Simulation summary

We ran r2SCAN on Hg3S2Se [Cm] (remark: doubtful) and found that its energy of formation is -0.20 eV per atom.

When BaSrHfZrO6 [F-43m] is calculated with PBEsol, the energy of formation is -3.44 eV per atom.

When bismuthinite (Bi2S3) [Pnma] (-1.2% biaxial strain in the (001) plane) is calculated with r²SCAN+D3(BJ), the longest distance from S to its first shell of neighbours is 3.028 Å and the strain normal to the (001) plane is 0.847 %.

When face-centered cubic ruthenium is calculated with PBEsol, the volume is 13.4 Å³ per atom. In the lab, Ru (P63/mmc) shows a volume of 13.57 Å³/atom (diffraction).

When Re3B [Cmcm] (at 9 GPa) is calculated with PBE, the volume is 12.2 Å³ per atom. Experimentally, Re3B (Cmcm) at ambient pressure has a volume of 12.21 Å³/atom (diffraction).

We ran optB88-vdW on HfGeSi [Fdd2] (constrained to the TiGeSi lattice) and found that its density of states within about 0.2 eV of the Fermi level is 0.282 states/eV per atom.

We ran r2SCAN on PdAuAl4 [R-3m] and found that its density of states within about 0.2 eV of the Fermi level is 0.330 states/eV per atom.

When ZrGe2SiO8 [Pmmm] is calculated with LDA, the calculated smallest direct gap is 1.249 eV.